1. NpNi2Ge2 [I4/mmm, No. 139]: r2SCAN mean Bader basin volume (Np) 20.5 Å³, mean Bader basin volume (Ni) 13.2 Å³, mean Bader basin volume (Ge) 16.9 Å³
2. Tl2Cr2US6 [C2/m, No. 12]: r2SCAN mean Bader basin volume (Tl) 30.5 Å³, mean Bader basin volume (Cr) 10.0 Å³, mean Bader basin volume (U) 19.0 Å³, mean Bader basin volume (S) 26.4 Å³
3. Rb7Au5O2 [Immm, No. 71]: r2SCAN volume 31 Å³ per atom [observed: volume = 31.26 Å³/atom (diffraction)]
4. Ca6Au5Sb [Immm, No. 71]: r2SCAN width of hyperbolic range 0.00 eV, mean interband ε2 from 800 to 2500 nm 26
5. Mg6Zn5In [P2/m, No. 10]: r2SCAN mean Bader charge (Mg) 1.53 e, mean Bader charge (Zn) -1.50 e, mean Bader charge (In) -1.66 e
6. Sr3Rh4Ge4 [Immm, No. 71]: r2SCAN states at the Fermi level per eV per atom of its element (Sr 4d) 0.27, states at the Fermi level per eV per atom of its element (Rh 4d) 0.41, states at the Fermi level per eV per atom of its element (Ge 4s) 0.028, states at the Fermi level per eV per atom of its element (Ge 4p) 0.40
7. Tl3Y(PO4)2 [P-3m1, No. 164]: r2SCAN mean electron mass 0.67 electron masses
8. MgPtIrO6 [P-31c, No. 163]: r²SCAN shifted to the HSE06 gap refractive index at long wavelengths 3.21, electronic permittivity 10.3, refractive index at 589 nm 2.24, birefringence at long wavelengths 0.269, birefringence at 589 nm 1.123, onset of direct absorption at 1 per μm 1.29 eV
9. C11H15N3OS [P-1, No. 2]: r²SCAN+rVV10 electrons per atom (filled shells, N 2p) 3.5, band centre from the valence band top (filled shells, N 2p) -3.94 eV, electrons per atom (filled shells, S 3p) 3.8, band centre from the valence band top (filled shells, S 3p) -2.74 eV
10. Ti3Fe5P4 [Pm, No. 6]: r2SCAN volume 12 Å³ per atom
11. Cs2NaSb [P6_3/mmc, No. 194]: r²SCAN+rVV10 shifted to the HSE06 gap theoretical onset above band gap 0.30 eV, onset of direct absorption at 10 per μm 1.85 eV, direct absorption at 589 nm 27 per μm, efficiency of an ideal solar cell 0.5 μm thick by direct absorption 23.9 %
12. Mg2NiZn2 [C2/c, No. 15]: r2SCAN electrons per atom (filled shells, Ni 3d) 9.1, band centre from the Fermi level (filled shells, Ni 3d) -1.60 eV, electrons per atom (filled shells, Zn 3d) 10, band centre from the Fermi level (filled shells, Zn 3d) -7.63 eV
13. Ba2Ru2As2N [C2/m, No. 12]: r2SCAN permittivity at 633 nm (ε1) 1.6, permittivity at 633 nm (ε2) 12
14. Sc4SbP2 [Cmcm, No. 63]: r2SCAN interband ε2 (0.5 eV) 33, interband ε2 (0.75 eV) 18, interband ε2 (1 eV) 11, interband ε2 (1.25 eV) 8.4, interband ε2 (1.5 eV) 7.1, interband ε2 (2 eV) 10
15. Ba3Sr2In3 [Immm, No. 71]: r2SCAN net moment 0.0 μB per atom
16. Ca2MnIr2 [C2/c, No. 15]: r2SCAN plasma frequency 2.29 eV, rms Fermi velocity 2.36 ×10⁵ m/s, resistivity times mean free path 27.3 ×10⁻¹⁶ Ω m², lowest plasma frequency 0.85 eV, highest plasma frequency 2.94 eV, resistivity times mean free path along best axis 18.4 ×10⁻¹⁶ Ω m²